We ran r²SCAN on antiperovskite Sc₃InN (space group Pm3̄m, no. 221) and found that its crystal density is 4.94 g/cc, its energy relative to the most stable decomposition products is -113 meV/atom and its N(E_F) is 0.47 per eV per atom.
We ran Boltzmann equation in PET-MAD, on a structure that the potential relaxed and DFT didn't on NaCaLuZn3O6 (space group P212121) (temperature: 300) and found that its relative coherence contribution to the lattice thermal conductivity at 300 K (BTE, machine-learned potential) is 38.22 %, its relative weight of the four-phonon channel in the scattering of phonons that carry heat, from MLIP-based Boltzmann transport at 300 K is 11.7 %, its thermal-conductivity-weighted median phonon mean free path at 300 K from the BTE with a machine-learning interatomic potential is 13.5 nm, its phonon thermal conductivity along a at 300 K from the BTE with MLIP force constants is 1.73 W m-1 K-1, its bb component of the lattice thermal conductivity tensor at 300 K (BTE with MLIP force constants) is 1.90 W m-1 K-1 and its c-axis lattice thermal conductivity at 300 K from the Boltzmann transport equation with a machine-learned potential is 1.57 W m-1 K-1.
We ran HSE06, of the electrons alone, at long wavelengths on titanium niobium oxide (TiNb₃O₆) (space group R3̄, no. 148) and found that its birefringence δ is 0.091 and its optical refractive index is 2.716.
When the (210) surface of PdF2 (space group Pa-3) is calculated with r²SCAN, the γ_surf is 0.84 J/m².
When β-indium(III) sulfide is calculated with HSE, the calculated energy gap is 1.87 eV. As measured, it has a band gap of 2.0 eV (beta, tetragonal, single crystal, optical absorption).
When Ca₃LaTaV₂WO₁₂ (space group P2₁, no. 4) is calculated with r2SCAN+U, the calculated energy gap is 0.54 eV.
We ran r2SCAN+rVV10 on indium tin telluride (In₂Sn₂Te₃) (space group R3̄m, no. 166) and found that its net spin moment is 0.00 Bohr magnetons per atom.
When CsHgScTeSe2 (space group Cmcm) is calculated with HSEsol, the calculated minimum direct band gap is 1.81 eV, the calculated electronic band gap E_g with SOC included is 1.56 eV, the crystal density is 5.84 g/cc and the energy relative to the most stable decomposition products is 92 meV/atom.
When CuGaGe₂P₄ (101) (space group I4̄2m, no. 121) is calculated with r²SCAN (remark: may be polar), the γ_surf is 1.02 J/m².
When YAg₃OIBr₃ (space group P4/nmm, no. 129) is calculated with r2SCAN with the gap of HSE06, with independent particles, the imaginary part of the film's refractive index at 193 nm is 1.15 and the index of refraction of the film at 193 nm is 2.16.
We ran r²SCAN on the (101) face of palladium gallium telluride (PdGa₂Te₄) (space group I4/m, no. 87) and found that its γ_surf is 0.34 J/m².
We ran r²SCAN on LiTi₄C₃ON (space group R3m, no. 160) and found that its bulk modulus K is 183 GPa.
We ran r2SCAN+rVV10 on RbCuAl2Te4 (space group Ama2) and found that its average volume per atom is 32.0 Å3/atom.
When ZrCuSiAs-type LaMnAsO (space group P4/nmm) is calculated with r²SCAN, the average volume per atom is 19.2 Å3/atom.
When La3IrBe3B2 (space group P-62m) is calculated with r²SCAN, the ΔE_f is -0.16 eV/atom.
We ran r²SCAN on scandium palladium silicide (Sc₂PdSi₃) (space group Fmmm, no. 69) and found that its bulk modulus K is 114 GPa.